Q: What does HISS give for Ir$_3$LiTi$_2$ (space group P4/mmm, #123) (remark: without LO-TO splitting)?
A: The highest Γ-point phonon frequency is 577 1/cm.

Task: estimate the DFT-LDA result for AuBaNaSeTe (space group P2, #3) (-2.4% [010] uniaxial strain).
Answer: theoretical band-gap energy 1.81 eV

Q: What does rev-vdW-DF2 give for B2 MnPd ((001) biaxial strain, ε = -2.4%) (remark: not the ground state)?
A: The density of states N(E) averaged over approximately E$_F$ ± 0.2 eV is 0.550 states/eV per atom, the mean Fermi velocity ⟨v$_F$⟩ is 4.731 10⁵ m/s, the degree of spin polarisation around E$_F$ is -54.41 % and the largest on-site spin moment is 3.911 μ_B.
Experimentally, unstrained MnPd (CuAuI type, P4/mmm) has an ordered moment of 4.4 μB (for Mn, 298 K, neutron diffraction).

Q: What does MACE-MPA-0 (machine-learned potential) give for O$_6$ScSr$_2$Ta (space group I4/m, #87)?
A: The volume is 13.5 Å^3/atom.

Task: estimate the r2SCAN+SOC result for Al$_2$LaPt$_2$Sc (space group P$\bar{3}$m1, #164).
Answer: volume 20.2 Å^3/atom

Task: estimate the optB88-vdW result for L12 AuPd$_3$ (space group Pm$\bar{3}$m, #221) (remark: doubtful).
Answer: mean Fermi velocity ⟨v$_F$⟩ 2.426 10⁵ m/s

Q: What does SevenNet-l3i5 (machine-learned potential) give for HfMnPt$_2$ (space group I4/mmm, #139) (remark: without LO-TO splitting)?
A: The highest Γ-point phonon frequency is 240 1/cm.

Q: What does HSE give for Ga$_2$SSi (space group I$\bar{4}$2d, #122)?
A: The theoretical band-gap energy is 2.09 eV.

Q: What does HSE give for C$_6$HfNb$_3$Ta$_2$ (space group P3m1, #156)?
A: The density of states N(E) averaged over approximately E$_F$ ± 0.4 eV is 0.269 states/eV per atom.

Q: What does r²SCAN give for MgZn3Se2Te2 (space group Cm) (remark: without LO-TO splitting)?
A: The highest Γ-point phonon frequency is 281 1/cm.

Q: What does GGA-PBEsol give for CaO$_3$ (space group Aea2, #41) (remark: without LO-TO splitting)?
A: The highest Γ-point phonon frequency is 917 1/cm.

Q: What does PET-MAD-S 1.6 (machine-learned potential) give for AlB$_4$N$_5$ (space group I$\bar{4}$m2, #119) (+2% [110] uniaxial strain)?
A: The strain energy is 4.362 meV/atom and the uniaxial tensile stress (negative in compression) is 10.48 GPa.

Q: What does r²SCAN give for CuGaSrZn$_2$ (space group Imm2, #44)?
A: The unit-cell edge length a is 4.299 Å, the lattice constant b is 4.319 Å, the unit cell dimension c is 10.46 Å, the volumetric mass density is 6.015 g/cm^3 and the ⟨d$_{NN}$⟩ is 2.654 Å.

Q: What does GGA-PBEsol give for Al$_3$Cd$_3$OS$_2$Sb$_3$ (space group Cm, #8)?
A: The maximum phonon frequency at Γ (simulation cell) is 637.1 1/cm and the ΔE$_{mix}$ vs. R3m CdAlSbS and R3m CdAlSbO is 7.659 meV/atom.

Task: estimate the PET-OMat-S (machine-learned potential) result for BaSr$_4$Te$_5$ (space group I4/mmm, #139).
Answer: modulus of rigidity (Hill average) 19.11 GPa, VRH Young's modulus 47.59 GPa, elastic stiffness c11 55.15 GPa, elastic stiffness c12 27.65 GPa, elastic stiffness c13 10.52 GPa and elastic stiffness c33 72.33 GPa

Q: What does r²SCAN give for Ra3Sr3Te2O4 (space group P-1) (remark: doubtful)?
A: The hole conductivity effective mass (directional harmonic mean) is 0.749 m₀.

Task: estimate the rev-vdW-DF2 result for PtS$_2$Se$_2$Sn (space group P$\bar{3}$m1, #164) ((0001) biaxial strain, ε = +1%) (remark: doubtful: it relaxed to a cell whose proportions differ from the given one's by over 8%).
Answer: volume 22.4 Å^3/atom

Q: What does PET-OMat-S (machine-learned potential) give for AsCuS (space group P$\bar{3}$m1, #164) (remark: without LO-TO splitting)?
A: The highest Γ-point phonon frequency is 341 1/cm.

Q: What does MACE-MPA-0 (machine-learned potential) give for AlC$_2$GaY$_6$ (space group Fm$\bar{3}$m, #225)?
A: The modulus of rigidity (Hill average) is 61.90 GPa, the VRH Young's modulus is 148.6 GPa, the elastic stiffness c11 is 166.8 GPa, the elastic stiffness c12 is 40.57 GPa, the elastic stiffness c44 is 61.09 GPa and the maximum phonon frequency at Γ (simulation cell) is 471.0 1/cm.

Task: estimate the r2SCAN50 result for AlB$_2$GaN$_4$ (space group R3m, #160).
Answer: theoretical minimum vertical band gap 8.181 eV

Q: What does GGA-PBEsol give for MoNbNi (space group Ima2)?
A: The softest optical mode frequency at q = 0 (negative if unstable) is 102.8 1/cm, the λ$_e$-ph is 0.652 and the average distance an electron travels between collisions at 300 K is 2.193 nm.

Task: estimate the rev-vdW-DF2 result for AlBN2 (space group Cm) (+1.5% biaxial strain in the (001) plane).
Answer: theoretical minimum vertical band gap 3.472 eV

Task: estimate the revTPSS result for MgSnZr$_2$ (space group P4/mmm, #123).
Answer: ΔE$_f$ -0.38 eV atom⁻¹

Q: What does PBEsol+SOC give for CoPt (space group Pmma, #51)?
A: The density of states N(E) averaged over approximately E$_F$ ± 0.2 eV is 1.070 states/eV per atom, the largest on-site spin moment is 1.849 μ_B and the magnitude of the largest atomic orbital magnetic moment is 0.088 μ_B.
Measurements on CoPt (CuAuI type, P4/mmm) find an ordered moment of 1.6 μB (for Co, atomically ordered).

Q: What does HSE give for KNi2Se2 (space group I4/mmm) (remark: doubtful: it relaxed to a cell whose proportions differ from the given one's by over 8%)?
A: The theoretical band-gap energy is 0.00 eV.
As measured, it has a band gap of 0 eV (a metal, no gap).

Task: estimate the AM05 result for PdS$_2$Ti (space group P$\bar{6}$m2, #187).
Answer: ΔE$_f$ -0.92 eV atom⁻¹

Q: What does r2SCAN+D3(BJ) give for tantalum disulphide (TaS$_2$) (space group R$\bar{3}$m, #166) ((0001) biaxial strain, ε = -2.4%)?
A: The density of states N(E) averaged over approximately E$_F$ ± 0.2 eV is 0.436 states/eV per atom, the mean Fermi velocity ⟨v$_F$⟩ is 5.836 10⁵ m/s, the strain energy is 15.43 meV/atom and the mean in-plane stress σ$_∥$ (positive = tensile) is -5.464 GPa.

Task: estimate the GGA-PBEsol result for Cu$_2$Sc (space group P6/mmm, #191) (using the ScZn$_2$ cell parameters).
Answer: density of states N(E) averaged over approximately E$_F$ ± 0.2 eV 0.749 states/eV per atom, mean Fermi velocity ⟨v$_F$⟩ 4.219 10⁵ m/s, Drude plasma energy ħω_p averaged over directions 5.292 eV, ħω_p,ab 5.768 eV, unscreened plasma frequency along c 4.179 eV and ρ$_{0λ}$ averaged over transport directions 9.453 10⁻¹⁶ Ω m²

Task: estimate the HSE06+D3(BJ) result for Al$_2$NP (space group R3m, #160) ((0001) biaxial strain, ε = -1.2%).
Answer: theoretical minimum vertical band gap 0.205 eV, strain energy 3.716 meV/atom and mean in-plane stress σ$_∥$ (positive = tensile) -3.284 GPa

Task: estimate the HSE result for AlN$_4$Sc$_3$ (space group Cmmm, #65) ((001) biaxial strain, ε = -1.5%).
Answer: theoretical band-gap energy 1.19 eV

Task: estimate the r²SCAN result for AlCu$_2$InS$_2$Se$_2$ (space group C2, #5).
Answer: volume 21.3 Å^3/atom

Q: What does HSE06+D3 give for GaInSe$_2$ (space group P3m1, #156) (external pressure of 0.5 GPa)?
A: The theoretical minimum vertical band gap is 1.301 eV.